Calculated properties

Formula, Space group, System, measured, Method, Remark, Calculated energy band gap [eV]
BiIn2NiPd, "P3m1, trigonal", -, -, DFT (r2SCAN), -, 0.00
AlAsInSb, "P21/m, monoclinic", -, -, DFT (r2SCAN), -, 0.00
PtSiTa, "Pnma, orthorhombic", -, -, HSE12, -, 0.00
MnFe6, C2/m, "+3% uniaxial strain along [010], other dimensions held", -, hybrid DFT (HSE06), not the ground state; doubtful: it relaxed to a cell whose proportions differ from the given one's by over 8%, 0.00
CsFrH2Pt, "I4mm, tetragonal", -, -, hybrid DFT (HSE06), -, 2.14
GeS3, "P21/m, monoclinic", at 1.5 GPa, GeS3 (amorphous) at ambient pressure: optical gap 2.73 eV, DFT (r2SCAN), -, 0.00
CoNiCuAl2, P3m1, at 12 GPa, -, hybrid DFT (HSE06), -, 0.00
Ti3Ru3IrPt2Sn3, Imm2, -, -, r2SCAN+D3(BJ)-ATM, -, 0.00
Ta2O5, Pmmn, -, "Ta2O5 (Amm2): band gap 4.0 eV (powder, diffuse reflectance)", hybrid DFT (HSE06), -, 3.58
C8H6N2O2Te4, P-1, at 1.5 GPa, -, HISS, doubtful, 0.24
MnPb3Ru4, "I4/mmm, tetragonal", -, -, optB88-vdW, -, 0.00
DyCu2Pb, Fm-3m, -, -, PBEsol+U, -, 0.00